PBEsol run on alpha-cristobalite SiO2 (P4_12_12, tetragonal) (remark: without LO-TO splitting) finished: top optical phonon = 1185 cm-1; vs measured: highest zone-centre phonon 1196 cm⁻¹ (powder, infrared spectroscopy)
PBEsol+D3 run on ordered InSb0.5As0.5 (P-4m2, tetragonal) finished: lowest optical phonon at the zone centre (negative if imaginary) = 39.66 cm⁻¹
r2SCAN run on cubic Laves phase W2Zr, +2.25% biaxial strain in the (001) plane finished: volume = 18.7 Å³/atom; vs measured: unstrained W2Zr (Fd-3m): volume 18.36 Å³/atom (diffraction)
PBEsol run on Co3PdGe2Si2 (Pm, monoclinic) finished: volume = 12.8 Å³/atom
r2SCAN run on TaNbCN (R3m) finished: density of states within about 0.2 eV of the Fermi level = 0.267 states/eV per atom, mean Fermi velocity = 8.380 10⁵ m/s
LDA run on TiZrSiN (R3m, rhombohedral) finished: energy of formation = -1.30 eV/atom
PBEsol run on As2Sn2O7 (Fd-3m, cubic) finished: calculated band gap = 2.30 eV
PBE+D3 run on ordered AlTe0.5Se0.5 (R3m, rhombohedral) finished: elastic constant C13 = 10.36 GPa, elastic constant C33 = 33.77 GPa, elastic constant C44 = 8.30 GPa
PBE+U run on VMn3RbO9 (P-6c2, hexagonal) finished: lattice constant a = 7.305 Å, lattice constant c = 9.897 Å
PBE run on Ni4Co2FeMn (Pmm2, orthorhombic), +1% biaxial strain in the (010) plane, other dimensions held finished: net moment = 1.46 μB/atom
PBE run on Al4Ni3Co (R-3m, rhombohedral) finished: density of states within about 0.2 eV of the Fermi level = 0.491 states/eV per atom
PET-MAD-S 1.6 (machine-learned potential) run on SnHfZn2N4 (Pc, monoclinic), +1.5% uniaxial strain along [010] finished: energy relative to the unstrained cell = 1.446 meV/atom, uniaxial stress, positive in tension = 2.335 GPa
PBE run on Cd3MnO4 (P4/mmm, tetragonal) finished: volume = 13.1 Å³/atom
PBE run on Cu2AgTi (Fm-3m, cubic) finished: density of states within about 0.2 eV of the Fermi level = 0.817 states/eV per atom, mean Fermi velocity = 3.203 10⁵ m/s, shear modulus (Hill average) = 37.93 GPa, Young's modulus (Hill average) = 103.5 GPa, elastic constant C11 = 142.4 GPa, elastic constant C12 = 119.2 GPa
PBE+D3(BJ) run on ordered NbMoSe2.5Te1.5 (Pm, monoclinic) finished: density of states within about 0.4 eV of the Fermi level = 0.434 states/eV per atom
HSEsol run on ordered GaTe0.5Se0.25S0.25 (P3m1, trigonal), P3m1 order with 0% unlike pairs finished: calculated band gap = 1.09 eV
PBEsol run on PbSi2Ge3 (I-4m2, tetragonal), on the lattice of SnSi2Ge3 (remark: doubtful) finished: density of states within about 0.2 eV of the Fermi level = 0.061 states/eV per atom
PBEsol run on NaMgNdHg (F-43m), +1% uniaxial strain along [001] (remark: not the ground state) finished: net moment = 1.03 μB/atom
WC run on NaKO (F-43m, cubic) (remark: doubtful) finished: hole mass (harmonic mean over directions) = 4.051 m_e
MACE-MPA-0 (machine-learned potential) run on ordered Hg0.5Zn0.5S (P2, monoclinic) finished: energy of formation = -0.31 eV/atom
LDA run on NbVS4 (P-6m2, hexagonal) finished: density of states within about 0.2 eV of the Fermi level = 0.928 states/eV per atom, largest spin moment on one atom = 0.000 μB
PBE run on GaAl3S6 (R3), +1.6% biaxial strain in the (0001) plane, other dimensions held finished: static permittivity = 20.6
RPBE run on CsCl-type MnHg finished: net moment = 0.00 μB/atom
PBEsol run on CdZn3S3Se (R3m), +2% biaxial strain in the (0001) plane finished: strain normal to the (0001) plane = -1.444 %